Task: estimate the r²SCAN+D3(BJ) result for AlAuTeSe in No. 25.
Answer: calculated bandgap energy 0.0 eV

Task: estimate the WC result for Ba2TiVS6 in P-3m1 (remark: doubtful).
Answer: mean density of states in a window of roughly ±0.2 eV centred on EF 0.301 states/eV per atom

Task: estimate the DFT (LDA) result for hexagonal GaInO₃ in No. 194.
Answer: volume per atom 11 A^3/atom
Experimentally, GaInO3 (P63/mmc) has a volume of 11.42 Å³/atom (diffraction).

Task: estimate the DFT-HSE06 result for TiMgSe₃ in No. 8.
Answer: calculated bandgap energy 0.5 eV

Q: What does DFT-r2SCAN give for TiLi₂TeO₆ in No. 146?
A: The electron effective mass m* is 0.97 mₑ.

Task: estimate the DFT-PBEsol result for LaCo2B2 in I4/mmm (+1.6% biaxial strain in the (001) plane).
Answer: mean density of states in a window of roughly ±0.2 eV centred on EF 0.437 states/eV per atom, energy difference ΔE with respect to the unstrained lattice 6.665 meV atom⁻¹ and average in-plane stress (tensile positive) 5.159 GPa

Task: estimate the DFT (LDA) result for InScN₂ in No. 166 (-1.2% biaxial strain parallel to (0001)).
Answer: volume per atom 11 A^3/atom

Task: estimate the DFT-r2SCAN result for a two-dimensional structure of CoO₂ (uniaxially strained in-plane by +1.6%, normal to a shortest lattice vector) (remark: doubtful: the cells may be in different spin or electronic states, so their differences needn't come from the stated change).
Answer: calculated bandgap energy 0.2 eV

Task: estimate the DFT-PBE result for Ni in Fm-3m (spins alternating (111) planes).
Answer: volume per atom 11 A^3/atom
Experiment gives Ni (Fm-3m) a volume of 10.94 Å³/atom (diffraction).

Q: What does DFT (LDA) give for HgNa₂O₂ in No. 139?
A: The calculated Eg^dir is 1.616 eV.

Q: What does HSEsol give for RuCo₂O₄ in No. 74 (+2% uniaxial strain parallel to [010])?
A: The largest atomic spin magnetic moment is 2.461 μB.

Task: estimate the DFT-PBE result for Mg2InN in Cmcm.
Answer: volume per atom 17 A^3/atom

Q: What does r²SCAN+rVV10 give for HfSSe in No. 12?
A: The volume per atom is 24 A^3/atom.

Q: What does MACE-MPA-0 (machine-learned potential) give for AgAu₃Pd₄ in No. 12 (-1.5% biaxial strain parallel to (100))?
A: The volume per atom is 16 A^3/atom.

Task: estimate the DFT-PBEsol result for CuSiO₃ in No. 44.
Answer: net magnetic moment μ 0.2 μ_B/atom

Q: What does r²SCAN+rVV10 give for GeSb₂Se₂Te₂ in No. 160 (remark: doubtful)?
A: The mean density of states in a window of roughly ±0.2 eV centred on EF is 0.191 states/eV per atom.